Nb4NiSi (P4/mcc): theory against experiment

Debye temperature. Calculations give 490 K with DFT-r2SCAN. Experiment gives 415 K (calorimetric, heat capacity).